According to r2SCAN, Zr$_2$NiS in P2$_1$/m has a volume of 16.3 Å³/atom.
At the r2SCAN+U+rVV10 level, FeAu$_3$Cl$_6$ in P$\bar{3}$1m shows a volume of 21.8 Å³/atom.
According to r2SCAN+rVV10, Tl3As2Cl9 in P-1 (no spin) has a density of 4.46 g/cm³ and a cohesive energy of 2.78 eV/atom.
According to PET-MAD, Ra$_2$YPaO$_6$ in I4/m (temperature: 1600) has a mean linear thermal expansion from 300 K to 1600 K in dynamics under a universal potential of 9.5 10⁻⁶/K and a largest less least expansion among the cell's axes, from 300 K to 1600 K, in dynamics under a universal potential of 0.3 10⁻⁶/K.
According to r2SCAN, Mg$_2$NBr in P4/nmm has a density of 3.34 g/cm³ and a cohesive energy of 3.45 eV/atom.
At the PBE level, Sc$_7$BCl$_{12}$ in R$\bar{3}$ shows a formation energy of -1.89 eV/atom.
According to PBEsol, TaIrSi in F$\bar{4}$3m (compare: structure) has a volume in PBEsol of 17.08 Å³ per atom and a formation energy in PBEsol of -0.730 eV per atom. In the lab, TaIrSi (Pnma) shows a volume of 14.64 Å³/atom (diffraction).
At the r2SCAN level, Ca$_5$Au$_4$ in P2$_1$/c shows a formation energy of -0.80 eV/atom.
According to HSE06, strontium metatantalate in P$\bar{3}$1m has a computed band gap of 6.10 eV. Experiment gives SrTa2O6 (Pnma) a band gap of 4.4 eV (powder, diffuse-reflection absorption spectroscopy).
According to r2SCAN, Hg$_2$CdO$_2$(SO$_4$) in P$\bar{1}$ has a volume of 14.8 Å³/atom. In the lab, it shows a volume of 14.59 Å³/atom (diffraction).
According to r2SCAN, ordered ScIn$_{0.5}$Ga$_{0.5}$ in Fm$\bar{3}$m has a net magnetic moment of 0.00 μB/atom.
At the r2SCAN level, Tl$_2$AgAsS$_4$ in I$\bar{4}$2m shows an electronic permittivity by r2SCAN of 7.42.
At the r2SCAN+rVV10 level, KCd$_2$AlS$_4$ in I$\bar{4}$2m shows a formation energy of -1.10 eV/atom.
At the r2SCAN+U fit to orders level, LiCrTcO$_4$ in Imm2 (transition: Néel) shows a Curie-Weiss temperature by the fit to orders of -410 K.
At the r2SCAN+rVV10 level, monoclinic niobium ditelluride in C2/m (non-spin-polarized) shows a volume of 26.6 Å³/atom. Measurements on NbTe2 (C2/m) find a volume of 26.20 Å³/atom (diffraction).
At the r2SCAN+U+rVV10 level, WICl$_2$ in Cmcm shows a largest atomic moment of 1.86 μB and a magnetisation of 0.00 T.
At the HSEsol level, chalcopyrite cadmium silicon arsenide in I$\bar{4}$2d shows a formation energy of -0.19 eV/atom. In the lab, CdSiAs2 (I-42d) shows a formation enthalpy of -74.5 kJ/mol.
At the r2SCAN level, CaRhSn$_2$ in Cmcm shows a net magnetic moment of 0.00 μB/atom.
At the HSE06 level, SnNH in P2$_1$3 shows a computed least direct gap of 2.29 eV.
At the r2SCAN level, sodium ozonide in Imm2 shows a volume of 13.1 Å³/atom. In experiments on it, the volume is 13.33 Å³/atom (diffraction).
According to PBE, Sc$_2$As in I4/mmm has a net magnetic moment of 0.00 μB/atom.
According to r2SCAN, LaPtSi in P213 has a volume of 22.4 Å³/atom.
According to PBE, Cs2MnF6 in Fm-3m has a computed band gap of 2.71 eV.
At the r2SCAN+U level, Ca$_3$Mn$_4$Sc$_2$O$_{11}$ in Cm shows a density of 4.38 g/cm³ and an energy above competing phases of 71 meV/atom.